Computed values

[MACE-MPA-0+D3(BJ) (machine-learned potential)] C7H8Cl2O4 (C2): volume = 12.5 Å³ per atom; vs experiment: volume = 11.42 Å³/atom (100 K, diffraction)
[PET-OMAD-S (machine-learned potential)] In3N2Sb (P31m): volume = 20.6 Å³ per atom
[DFT-r2SCAN] manganese chromium silicide (MnCrSi2) (P2_1): volume = 11.9 Å³ per atom
[DFT-PBEsol] AlGa4N2As3 (R3m), uniaxial [1-100] strain of +1%: volume = 17.7 Å³ per atom
[PET-OMat-S (machine-learned potential)] Ge2Sn4Se5Te (P3m1): volume = 27.5 Å³ per atom
[DFT-r2SCAN] V2MnBaK2O8 (P-3m1): volume = 14.8 Å³ per atom; vs experiment: volume = 15.02 Å³/atom (293 K, diffraction)
[DFT-r2SCAN] Ni4Zn5 (I4/mmm): volume = 12.0 Å³ per atom
[DFT-r2SCAN] Cs4In4Po3Te (Cm): volume = 44.9 Å³ per atom
[DFT-r2SCAN] Ag2CuIn2 intermetallic (C2/m): volume = 18.8 Å³ per atom
[PET-OMat-S (machine-learned potential)] Y3SiN (Cmcm), -1% biaxial strain in the (001) plane: volume = 20.7 Å³ per atom
[DFT-r2SCAN] Sr2CuZn2Sb3 (P63/mmc), at 2 GPa: volume = 25.9 Å³ per atom
[DFT-r2SCAN] Ni6ZnPb intermetallic (P-6m2): volume = 12.3 Å³ per atom
[DFT-r2SCAN] manganese niobium oxide (MnNbO3) (R-3): volume = 11.6 Å³ per atom
[r2SCAN+rVV10] Cu2NiSn intermetallic (P4/mmm), uniaxial [110] strain of -3%: volume = 13.1 Å³ per atom; vs experiment: unstrained Cu2NiSn (Fm-3m): volume = 13.26 Å³/atom (diffraction)
[PET-MAD-S 1.6 (machine-learned potential)] YZnIn (P63/mmc): volume = 22.5 Å³ per atom
[DFT-PBEsol] lithium sulfide (LiS) (P6_3/mmc): volume = 15.8 Å³ per atom
[PET-OMat-S (machine-learned potential)] AuNiAl2 (P3m1): volume = 15.1 Å³ per atom
[SevenNet-0 (machine-learned potential)] Al2CuCo2IrMn2 (I222): volume = 12.6 Å³ per atom
[DFT-r2SCAN] gallium fluoride (Ga2F3) (C2/m): volume = 14.2 Å³ per atom
[PET-MAD-S 1.6+D3(BJ) (machine-learned potential)] YHCl2 (P6_3/mmc), uniaxial [1-100] strain of +1%: volume = 19.8 Å³ per atom
[DFT-HSE06] ZnH12TeO9 (R3): volume = 9.1 Å³ per atom
[DFT-PBEsol] SbGaO3 (Pm-3m): volume = 11.2 Å³ per atom
[PET-OMat-S (machine-learned potential)] KAgPtF6 (P312): volume = 18.7 Å³ per atom
[SOGGA] mitrofanovite Pt3Te4, under 2 GPa pressure: volume = 22.1 Å³ per atom; vs experiment: Pt3Te4 (R-3m) at ambient pressure: volume = 23.21 Å³/atom (diffraction)